Computed values

At the a fit to the RPA's screening (on r²SCAN's bands) level, In4LaRbI8 (P1) shows a screening parameter of 1.13 Å⁻¹.
According to DFT-r2SCAN, Al2BaGe2 (I4/mmm) has an enthalpy of formation of -0.48 eV/atom.
According to at 0 K, r²SCAN, SnAl4BaTe8 (C2) has a largest component of the clamped Pockels tensor of 26.69 pm/V, a clamped n³r along the optimal direction of 529.7 pm/V and a highest ratio of constant-strain n³r to relative permittivity along the field of 25.16 pm/V.
According to DFT-r2SCAN, RhMoSi (Pnma) (remark: the magnetic order is undecided) has a magnetic moment per atom of 0.00 μB per atom.
At the DFT-r2SCAN level, AlCu5Ni2 (P4/mmm) shows a shear modulus G of 64 GPa and an E of 170 GPa.
At the r²SCAN+U+rVV10 level, rhombohedral BiFeO3 (R3c) shows a bulk modulus B0 of 124 GPa. Experimentally, BiFeO3 (R3c) has a bulk modulus of 100 GPa (powder, synchrotron XRD in a diamond anvil cell at room temperature).
At the r²SCAN+U level, VMg4O5 (R-3m) shows a maximum on-site magnetic moment of 2.16 μ_B, a μ0M of 0.00 T and an energy change from FM to the most stable non-FM ordering of -420 meV per magnetic atom.
According to DFT-r2SCAN, the (100) surface of ZnGeP2 (Pna21) has an E_surf of 0.79 J m-2.
At the DFT-r2SCAN level, Ru2BaSi2 (Fddd) shows a bulk modulus B0 of 116 GPa.
According to DFT-r2SCAN, In2Ca5P6 (Pbam) has an E_hull (compound itself excluded from the hull) of 6 meV/atom.
According to DFT-r2SCAN, AuTaO3 (C2/m) has a density of 9.51 g/cm^3, an E_hull (compound itself excluded from the hull) of 83 meV/atom and an E_coh per atom of 6.08 eV/atom.
According to r²SCAN+rVV10, CsScP2Se6 (P312) has a density of 3.59 g/cm^3 and an E_coh per atom of 3.70 eV/atom.
At the DFT-HSE06 level, Mg2BN2Cl (P63/mmc) shows a mean atomic volume of 13.4 Å³/atom. As measured, Mg2BN2Cl (Pbca) has a volume of 14.26 Å³/atom (diffraction).
At the DFT-r2SCAN level, ReHo6O12 (P21/c) (remark: 4f moments left out; the magnetic order is undecided) shows a magnetic moment per atom of 0.05 μB per atom.
At the r²SCAN+rVV10 level, SiP4SeCl2 (P-1) shows a density of 2.54 g/cm^3, an E_hull (compound itself excluded from the hull) of 28 meV/atom and an E_coh per atom of 3.58 eV/atom.
According to r²SCAN+rVV10, Cd2HgSeS2 (Cmc21) has a bulk modulus B0 of 59 GPa.